Q: What does r2SCAN meta-GGA give for rhombohedral RuLiSi2O6 (#146)?
A: The largest local magnetic moment (spin contribution) is 0.686 μ_B.

Task: estimate the HISS result for rhombohedral CoCaF6 (#166) (using the BaCoF6 cell parameters).
Answer: largest local magnetic moment (spin contribution) 3.685 μ_B

Task: estimate the r2SCAN meta-GGA result for YCr2AlO6 (R3) (R3 order with 62% unlike pairs) (remark: not the ground state).
Answer: largest local magnetic moment (spin contribution) 2.592 μ_B and energy per atom referenced to the R3-ordered phase with 100% unlike pairs -1.375 meV atom⁻¹

Task: estimate the PBEsol0 result for monoclinic MnGe7SeTe7 (#8).
Answer: largest local magnetic moment (spin contribution) 4.475 μ_B

Q: What does HSE06 hybrid DFT give for U3O8 (P-31m) (+1.8% shear strain between [1-100] and [11-20])?
A: The largest local magnetic moment (spin contribution) is 0.884 μ_B.

Task: estimate the HSE06 hybrid DFT result for trigonal CoP2O6 (#162) (using the CoAs2O6 cell parameters).
Answer: largest local magnetic moment (spin contribution) 2.793 μ_B

Task: estimate the r2SCAN meta-GGA result for orthorhombic FeB (#62) (ferromagnetic alignment).
Answer: largest local magnetic moment (spin contribution) 2.187 μ_B
As measured, FeB (Pnma) has an ordered moment of 1.1 μB (for Fe, 4 K, magnetisation).

Q: What does r2SCAN meta-GGA give for cubic Ni4CrY (#216) (remark: doubtful)?
A: The largest local magnetic moment (spin contribution) is 3.804 μ_B.

Task: estimate the r2SCAN meta-GGA result for tetragonal MnRb3O4 (#121) (at p = 2 GPa).
Answer: largest local magnetic moment (spin contribution) 1.689 μ_B

Q: What does GAM give for rhombohedral Ni2AgIO6 (#146) (-1% biaxial strain parallel to (0001)) (remark: not the ground state)?
A: The largest local magnetic moment (spin contribution) is 1.319 μ_B.

Q: What does MS2 give for Mn3ZnSeTe3 (P3m1) (on the lattice of Cd3ZnSeTe3)?
A: The largest local magnetic moment (spin contribution) is 4.384 μ_B.

Task: estimate the WC result for trigonal AlCuF6 (#147) (remark: doubtful).
Answer: largest local magnetic moment (spin contribution) 0.910 μ_B

Q: What does HSE06 hybrid DFT give for breathing pyrochlore Cr4InCuSe8 (ferromagnetic alignment)?
A: The largest local magnetic moment (spin contribution) is 3.124 μ_B.

Q: What does HSEsol give for monoclinic MnSbS2Br (#12) (-2% biaxial strain parallel to (001))?
A: The largest local magnetic moment (spin contribution) is 4.531 μ_B.

Task: estimate the HSE06 hybrid DFT result for monoclinic TiRbSe2 (#15).
Answer: largest local magnetic moment (spin contribution) 0.898 μ_B

Q: What does WC+U give for monoclinic CoNa2F2Cl2 (#12) (↑↑↓↓)?
A: The largest local magnetic moment (spin contribution) is 2.637 μ_B.

Q: What does HSE06 hybrid DFT give for orthorhombic FeLaO3 (#74) (-0.8% biaxial strain parallel to (001))?
A: The largest local magnetic moment (spin contribution) is 4.183 μ_B, the energy relative to the unstrained structure is 1.474 meV atom⁻¹ and the avg. in-plane stress (+ = tension) is -2.476 GPa.
Measurements on unstrained FeLaO3 (Pnma) find an ordered moment of 4.6 μB (for Fe).

Task: estimate the DFT (PBEsol) result for Sr2CrSbO6 (C2/m) (spins parallel).
Answer: largest local magnetic moment (spin contribution) 2.712 μ_B
Experimentally, Sr2CrSbO6 (P-1) has an ordered moment of 2.368 μB (for Cr, 2 K, neutron powder diffraction).

Q: What does r2SCAN meta-GGA give for orthorhombic MnMg2Se3 (#44) (magnetic ordering: UUD)?
A: The largest local magnetic moment (spin contribution) is 4.406 μ_B and the energy difference ΔE with respect to the FM-initialised solution is -23.35 meV per Mn atom.

Q: What does HSE03 give for monoclinic NiNaO2 (+1.5% biaxial strain parallel to (001))?
A: The largest local magnetic moment (spin contribution) is 0.906 μ_B.
Experimentally, unstrained NiNaO2 (monoclinic Jahn-Teller distorted layered structure, C2/m) has an ordered moment of 1 μB (powder, for Ni, neutron diffraction).

Task: estimate the revPBE0 result for cubic C4H12Br4FeAs (#216) (under +3% shear between [001] and [110]).
Answer: largest local magnetic moment (spin contribution) 3.959 μ_B

Task: estimate the WC result for trigonal Pu2O2S (#164) (+0.8% strain applied along the [0001] axis).
Answer: largest local magnetic moment (spin contribution) 4.583 μ_B

Q: What does HSE06 hybrid DFT give for hexagonal MoV2Se6 (#187) (uniaxially strained by +2% along [11-20], zero transverse strain)?
A: The largest local magnetic moment (spin contribution) is 1.296 μ_B.

Task: estimate the SCAN0 result for NiCr2TiO6 (R3).
Answer: largest local magnetic moment (spin contribution) 2.900 μ_B